Calculated properties

[r²SCAN+rVV10] Cs2CuSbBr6 (R3m): computed band gap = 1.60 eV
[HSE06] Ba3Sb2O3 (P63mc, no. 186): computed band gap = 1.67 eV
[HSE06] KLi2As (P63/mmc, no. 194): computed band gap = 1.01 eV
[HSE06] Ac2TeS2 (P-3m1): computed band gap = 3.10 eV
[HSE06] ThZr2Ir3Sb3 (Imm2, no. 44): computed band gap = 1.91 eV
[HSE06] NaLuO2 (C2/c, no. 15): computed band gap = 5.62 eV
[DD-r²SCANH with spin-orbit coupling] LiNpO4 (Cmmm, no. 65): computed band gap = 2.59 eV
[HSE06+D3] ZrNF (P4/nmm, no. 129): computed band gap = 2.75 eV
[r2SCAN] cation-ordered wurtzite Zn3WN4: computed band gap = 2.99 eV [expt.: band gap 4.0 eV (powder, diffuse reflectance)]
[HSE06] Cs2KHF2 (I4/mmm, no. 139): computed band gap = 4.77 eV
[evGW0] KBCl4 (I-42m, no. 121): computed band gap = 9.54 eV
[PBEsol] Mg2Zr (I4/mmm): computed band gap = 0.00 eV
[HSE06] Ba2P2Se6 (P21/c, no. 14): computed band gap = 3.13 eV
[DD-r²SCANH with spin-orbit coupling] anti-CdCl2-type Cs2O: computed band gap = 3.15 eV [expt.: band gap 2.0 eV (approximate)]
[HSE06] La2BiO4Cl (P4/mmm, no. 123): computed band gap = 3.07 eV
[HSE06] BaSbSe2F (P-1, no. 2): computed band gap = 1.88 eV